According to PET-OMAD-S (machine-learned potential), Li3PtPd8 (space group R-3m) has a heat of formation of -0.08 eV atom⁻¹. According to DFT-PBEsol, Nb4FeCu3 (space group P4/mmm) has a heat of formation of 0.07 eV atom⁻¹. At the DFT-r2SCAN level, MnFeNi4Ga2 (space group P4/mmm) (+1% uniaxial strain along [001]) shows a mean transverse strain ε_trans of -0.433 %. At the PET-MAD-S 1.6 (machine-learned potential) level, Ga4Si2TeSe (space group I-4) shows an average volume per atom of 24.4 Å^3/atom. At the PBEsol+DMFT level, Mn3AsCl2Br (space group Pm) shows a largest paramagnetic-state d-shell local moment at long times of 4.830 μB and a largest unscreened (instantaneous) d-shell local moment of 4.847 μB. According to SevenNet-l3i5 (machine-learned potential), SrSiF (space group R-3m) has a heat of formation of -2.11 eV atom⁻¹. At the DFT-PBEsol level, RuH3 (space group Pm-3m) shows an elastic tensor component C44 of 76.64 GPa, a νH of 0.297, a polycrystalline longitudinal sound velocity of 7.109 km/s, a S-wave velocity of the polycrystalline material of 3.821 km/s and a ΘD (elastic) of 721.9 K. According to DFT-HSE06, Na3Cu3P2S8 (space group P1) has a theoretical lowest direct bandgap of 3.408 eV. At the DFT-r2SCAN level, Pd4Ir4Si3Ge (space group I4mm) shows a lowest optical phonon frequency at Γ (imaginary shown as negative) of -44.96 cm-1. At the DFT-r2SCAN level, Ti2MnFe (space group Pm-3m) (remark: doubtful) shows a bulk modulus K of 79 GPa. At the HSE12s level, La5Cd2Sn (space group I4/mcm) (-3.6% biaxial strain in the (001) plane) shows a mean density of states in a window of roughly ±0.4 eV centred on EF of 1.191 states/eV per atom, a strain-induced change in total energy of 11.97 meV per atom and an average in-plane normal stress (+ tensile, − compressive) of -0.764 GPa. According to TM, NbNi (space group Pmma) (+2.4% uniaxial strain along [001]) has an average volume per atom of 14.0 Å^3/atom. At the r2SCAN-L level, InLaPd2 (space group R-3m) shows a mean density of states in a window of roughly ±0.2 eV centred on EF of 0.546 states/eV per atom and an avg. Fermi velocity vF of 5.671 10⁵ m/s. At the DFT-r2SCAN level, ZrNb2SiC4 (space group P3m1) shows a heat of formation of -0.13 eV atom⁻¹. According to rVV10, C4H3N3 (space group Pc) (remark: without LO-TO splitting) has a highest phonon wavenumber at q = 0 (without LO–TO splitting) of 3190 cm-1. According to DFT-r2SCAN, Hf3IrAu2Al3 (space group P-62m) has a mean density of states in a window of roughly ±0.2 eV centred on EF of 0.440 states/eV per atom. According to GLLB-SC, ordered Al0.5Ga1.5O3 (space group R3) (+1% biaxial strain in the (0001) plane) has a theoretical lowest direct bandgap of 5.639 eV. Experimentally, Al0.5Ga1.5O3 (alloy, monoclinic beta, C2/m) has a band gap of 5.15 eV (film, XPS energy loss onset). At the DFT-PBEsol level, NbRh2Al6 (space group Fmmm) shows an average volume per atom of 14.7 Å^3/atom. According to PET-MAD-S 1.6 (machine-learned potential), SbAlB2P4 (space group P3m1) has an elastic tensor component C44 of 19.26 GPa, a νH of 0.284, a polycrystalline longitudinal sound velocity of 5.626 km/s, a S-wave velocity of the polycrystalline material of 3.090 km/s and a ΘD (elastic) of 395.7 K. According to DSH, SrVI4 (space group P2/m) has a magnetization M of 0.50 Bohr magnetons per atom. At the DFT-r2SCAN level, a sheet of Nb2S3Te (+0.8% uniaxial strain along a shortest lattice vector) shows a lateral strain ε_lat (in-plane) of -0.227 %. According to Hartree-Fock, TeO2 (space group P42/mbc) has an energy at which optical absorption first reaches 10 per micrometre of 12.29 eV, a reflectivity at 589 nm of 6.126 %, a n(589 nm) of 1.658, an extinction coefficient κ (λ = 589 nm) of 0.000, a n(193 nm) of 1.744 and an extinction coefficient κ (λ = 193 nm) of 0.000. Measurements on TeO2 (P41212) find a refractive index of 2.26 (at 633 nm). According to DFT-r2SCAN, HgSnZnSe3 (space group P3m1) has a theoretical bandgap of 0.00 eV. At the PBE0 level, Cs3Rb2CuBiSb (space group R3m) (at 4 GPa) shows a theoretical bandgap of 2.45 eV. At the rMS-RPBEl level, ScVCu4Ga2 (space group P4/mmm) (remark: not the ground state) shows a mean density of states in a window of roughly ±0.2 eV centred on EF of 0.392 states/eV per atom, a spin polarization near the Fermi level of -0.86 % and a largest on-site spin moment of 2.034 μB. According to v2-sregTM, Zr2NbSb (space group Ama2) has a mean density of states in a window of roughly ±0.2 eV centred on EF of 1.305 states/eV per atom. According to DFT-r2SCAN, AgCo4NiGa2 (space group R-3m) has a mass density of 9.232 g cm⁻³, an average nearest-neighbor distance of 2.422 Å, a unit-cell edge length a of 4.075 Å, a c lattice constant of 20.32 Å and a mean bond length between the Ag site and its 8 nearest neighbours of 2.572 Å. At the vdW-DF-C09 level, Mg4LaIn3 (space group P4/mmm) shows an average volume per atom of 26.0 Å^3/atom. According to MACE-MPA-0 (machine-learned potential), SrScAlSe4 (space group P4/nbm) (remark: without LO-TO splitting) has a highest phonon wavenumber at q = 0 (without LO–TO splitting) of 378 cm-1. According to WC, Y2Sc2InN5 (space group C2) has a theoretical bandgap of 0.81 eV. According to TM, Au7Si (space group Fm-3m) (remark: doubtful: it includes the strain energy of another functional's geometry) has a heat of formation of 0.07 eV atom⁻¹. According to DFT-r2SCAN, CaRh2S6 (space group P-31m) has an average volume per atom of 19.3 Å^3/atom.